Computed values

We ran HSE06 on WGd2NaO6 (C2/m, No. 12) and found that its computed smallest direct gap is 1.99 eV.
When InBiS2 (P2_1/m, No. 11) is calculated with HSE06, the computed smallest direct gap is 0.25 eV and the computed band gap with SOC is 0.00 eV.
We ran HSE06 on AlBaNaF6 (Pna2_1, No. 33) and found that its computed smallest direct gap is 9.48 eV and its computed band gap with SOC is 9.48 eV.
Measurements on YNbO4 (C2/c) find a band gap of 4.1 eV (powder, absorption edge and luminescence excitation). When tetragonal yttrium niobate (I4_1/a, No. 88) is calculated with GW (G0W0@r2SCAN), the computed smallest direct gap is 6.18 eV, the spectral weight of the quasiparticle peak at the VBM is 0.77, the quasiparticle weight at the conduction band minimum is 0.80, the computed band gap with SOC is 6.01 eV and the computed lowest direct energy gap with spin–orbit effects is 6.18 eV.
We ran r2SCAN+rVV10 on C12H8BrClN2O4 (P-1, No. 2) and found that its computed smallest direct gap is 2.53 eV.
When C16H16CuN2O10 (P-1, No. 2) is calculated with HSE06, the computed smallest direct gap is 2.95 eV.
When sodium thioarsenate (I-43m, No. 217) is calculated with HSE06, the computed smallest direct gap is 2.69 eV and the computed band gap with SOC is 2.67 eV.
We ran HSE06 on ScY2Na3O6 (C2/m, No. 12) and found that its computed smallest direct gap is 6.14 eV and its computed band gap with SOC is 6.04 eV.
When NpSc2Cs3Se6 (C2/m, No. 12) is calculated with HSE06, the computed smallest direct gap is 1.77 eV.
When Ca6PoSe5 (C2/m, No. 12) is calculated with HSE06, the computed smallest direct gap is 3.15 eV, the computed band gap with SOC is 2.21 eV and the computed lowest direct energy gap with spin–orbit effects is 2.71 eV.
We ran HSE06 on Al6Ba2O11 (Pnnm, No. 58) and found that its computed smallest direct gap is 5.99 eV and its computed band gap with SOC is 5.97 eV.
We ran HSE06 on RbAu2SbSe4 (I222) and found that its computed smallest direct gap is 1.27 eV, its computed band gap with SOC is 1.24 eV and its computed lowest direct energy gap with spin–orbit effects is 1.24 eV.
When Cu2La3SrO8 (Amm2, No. 38) is calculated with HSE06, the computed smallest direct gap is 0.85 eV.
We ran HSE06 on SnTiCa2Si2O10 (P-1, No. 2) and found that its computed smallest direct gap is 5.06 eV, its computed band gap with SOC is 5.05 eV and its computed lowest direct energy gap with spin–orbit effects is 5.06 eV.
We ran HSE06 on CuRh3O6 (R3) and found that its computed smallest direct gap is 0.80 eV.
We ran HSE06 on SrFe2S4O12 (P2/m, No. 10) and found that its computed smallest direct gap is 2.90 eV.
When Sr2Fe2P3O12F2 (P-1, No. 2) is calculated with HSE06, the computed smallest direct gap is 0.75 eV.
We ran HSE06 on V4Cu3O12 (Cm, No. 8) and found that its computed smallest direct gap is 0.86 eV.
We ran r2SCAN+rVV10 on HgKAsSe3 (P2_1/m, No. 11) and found that its computed smallest direct gap is 1.10 eV and its computed band gap with SOC is 0.97 eV.
When PbOsP2O8 (C2/m, No. 12) is calculated with HSE06, the computed smallest direct gap is 2.06 eV.
When C4H12N12Na2O6 (C2/m, No. 12) is calculated with HSE06, the computed smallest direct gap is 3.34 eV and the computed band gap with SOC is 3.34 eV.
We ran HSE06 on C13H7Cl2FO2 (P2_1, No. 4) and found that its computed smallest direct gap is 3.68 eV and its computed band gap with SOC is 3.68 eV.
When K2NiP2O6 (R-3m) is calculated with HSE06, the computed smallest direct gap is 5.03 eV.
We ran HSE06 on V2RbSbO8 (C2/m, No. 12) and found that its computed smallest direct gap is 4.65 eV, its computed band gap with SOC is 4.37 eV and its computed lowest direct energy gap with spin–orbit effects is 4.65 eV.